C10H10O2S2 (P21): theory against experiment

### Volume
| source | value | notes |
|---|---|---|
| lab | 10.77 Å³/atom | 293 K, diffraction |
| r2SCAN+rVV10 | 9.88 Å³/atom | calculated |